First-principles data

| Compound | Symmetry | Case | Theory | Result | experimental value |
|---|---|---|---|---|---|
| SrPtGa2Sn | I4mm, #107 | at 10 GPa | PBEsol | volume 20 Å³ per atom | - |
| YbFe2Ge2 | I4/mmm, #139 | spins ferromagnetic | r²SCAN+rVV10 | volume 16 Å³ per atom | - |
| BaSrNi6 | R-3m, #166 | at 4 GPa | MS1 | calculated band gap 0.0 eV | - |
| La2P | I4/mmm, #139 | - | MACE-MPA-0 (machine-learned potential) | bulk modulus 64 GPa | - |
| CrOCl | - | freestanding sheet, -1% uniaxial strain in its plane, at right angles to a shortest lattice vector | HSE06 | largest spin moment on one atom 2.910 μB | - |
| Zn2In2GaGe | P1, #1 | - | r²SCAN+SOC | calculated band gap 0.0 eV | - |
| V3Ta5 | P4/mmm, #123 | -1% biaxial strain in the (001) plane | OFR2 | density of states within about 0.2 eV of the Fermi level 1.619 states/eV per atom | - |
| Ti5Pt | C2/m, #12 | - | r²SCAN | volume 16 Å³ per atom | - |
| Nd2CuO4 | I4/mmm | - | PBEsol | lattice constant a 3.895 Å; lattice constant c 11.75 Å; density 7.751 g/cm³; mean distance to the nearest neighbour 2.148 Å | a = 3.943, c = 12.155 Å (X-ray powder diffraction), density 7.3 g/cm³ (tetragonal) |
| CoIr3 | I4/mmm | - | HSE06 | net moment 0.7 μB per atom | - |
| NbSnS2Se2 | R3m, #160 | at 3 GPa | r²SCAN+rVV10 | calculated band gap 0.0 eV | - |
| BaAg2IrF8 | P2/m, #10 | +4.5% biaxial strain in the (100) plane | optB88-vdW | net moment 0.1 μB per atom | - |